DFT results

Task: estimate the r2SCAN result for cubic Ga3Sn (Pm-3m) (remark: doubtful).
Answer: density of states within about 0.2 eV of the Fermi energy 0.348 states/eV per atom and mean carrier speed at the Fermi energy 14.04 10⁵ m/s

Q: What does WC give for hexagonal diamond (carbon)?
A: The cell volume per atom is 6 A^3/atom.
Measurements on it find a volume of 5.66 Å³/atom (diffraction).

Task: estimate the HSEsol result for tetragonal RhAg5 (P4/mmm).
Answer: magnetic moment 0.2 Bohr magnetons per atom

Task: estimate the r2SCAN result for orthorhombic B5N3Sb2 (Imm2).
Answer: cell volume per atom 11 A^3/atom

Task: estimate the HSE06 result for Ga2AlB3N2P4 (Cm) (+1.5% biaxial strain in the (001) plane).
Answer: computed smallest direct gap 1.079 eV, elastic strain energy 5.335 meV atom⁻¹ and half-trace of the in-plane stress tensor (compression negative) 4.267 GPa

Task: estimate the r2SCAN result for tetragonal La2Ru2GeSi (P4mm) (under 6 GPa).
Answer: cell volume per atom 20 A^3/atom

Q: What does WC give for Sr2SeTe (P4/mmm) (remark: doubtful: it includes the strain energy of another functional's geometry)?
A: The formation enthalpy is -1.9 eV atom⁻¹.

Q: What does PBEsol give for AlBNP (Pmm2) (-3% biaxial strain in the (010) plane, other dimensions held)?
A: The lowest optical-branch frequency at the BZ center (negative for an imaginary mode) is 268.3 cm⁻¹.

Task: estimate the r²SCAN+SOC result for HfZrTi2Si2 (Cm).
Answer: formation enthalpy -0.7 eV atom⁻¹

Task: estimate the r2SCAN result for hexagonal PtZn2Ga (P63/mmc).
Answer: D_calc 10.52 g/cm³, average nearest-neighbour interatomic distance 2.530 Å, a-axis length 4.242 Å, c-axis lattice parameter 8.015 Å and mean bond length between the Ga site and its 3 nearest neighbours 2.449 Å

Q: What does HSE06+D3(BJ) give for HfSn3S3Se5 (P3m1)?
A: The electron effective mass is 0.42 m_e.

Task: estimate the HSE06 result for ilmenite-type sodium manganese trichloride ((11-20) in-plane biaxial strain of -1.5%).
Answer: computed band gap Eg 5.2 eV

Q: What does r²SCAN+rVV10 give for Cd2SnGeP4 (I-4)?
A: The electron effective mass is 0.09 m_e.

Task: estimate the BEEF-vdW result for Sc4InAl (P-6m2).
Answer: lowest optical-branch frequency at the BZ center (negative for an imaginary mode) 71.57 cm⁻¹

Q: What does HSE06 give for cubic W6SiAs (Pm-3)?
A: The lowest optical-branch frequency at the BZ center (negative for an imaginary mode) is 92.04 cm⁻¹.

Task: estimate the rVV10 result for trigonal Hf2TiTe6 (P-3m1) (remark: without LO-TO splitting).
Answer: highest Γ-point phonon frequency 233 cm⁻¹

Task: estimate the HISS result for Ba2OsBiO6 (R-3) (remark: not the ground state).
Answer: second-order elastic constant C11 187.3 GPa, second-order elastic constant C12 167.8 GPa, second-order elastic constant C13 114.0 GPa, second-order elastic constant C33 209.9 GPa, second-order elastic constant C44 41.60 GPa and largest local spin magnetic moment μ_spin 1.770 μ_B

Task: estimate the HSE06 result for Hg5Se4Te (R3m) (+2.4% uniaxial strain along [0001], other dimensions held).
Answer: computed band gap Eg 0.0 eV

Task: estimate the LDA result for trigonal BaTa2S6 (P-31m).
Answer: computed smallest direct gap 1.189 eV

Q: What does PET-MAD-S 1.6 (machine-learned potential) give for triclinic CsScGeBr3Cl3 (P1)?
A: The formation enthalpy is -1.8 eV atom⁻¹.

Q: What does HSE12 give for columbite-type stannic oxide ((001) in-plane biaxial strain of +0.8%)?
A: The computed band gap Eg is 3.6 eV.
Experimentally, SnO2 (Pbcn) has a band gap of 3.74 eV (film, optical transmission).

Task: estimate the rVV10 result for monoclinic In4Se5S (Cm) (+2.4% axial strain in the [010] direction) (remark: without LO-TO splitting).
Answer: highest Γ-point phonon frequency 260 cm⁻¹

Task: estimate the PBEsol result for monoclinic PbMg2ZnSe4 (Pm).
Answer: harmonic mean of the directional hole effective masses 0.813 m_e, G_Hill 11.23 GPa, aggregate Young's modulus Y (VRH) 30.50 GPa, ν (Hill average) 0.358 and longitudinal sound velocity vl (polycrystalline) 3.195 km/s

Q: What does r2SCAN give for trigonal Mg3Cu2 (P-3m1) (cell parameters taken from Mg3Zn2)?
A: The density of states within about 0.2 eV of the Fermi energy is 0.465 states/eV per atom, the polarization-averaged intraband plasma energy is 7.098 eV, the intraband plasma frequency ωp (E ∥ ab) is 6.984 eV, the intraband plasma energy for polarisation parallel to the c axis is 7.320 eV, the mean ρ0 × λ over crystal directions is 9.239 10⁻¹⁶ Ω m² and the bulk resistivity × MFP, basal plane is 9.806 10⁻¹⁶ Ω m².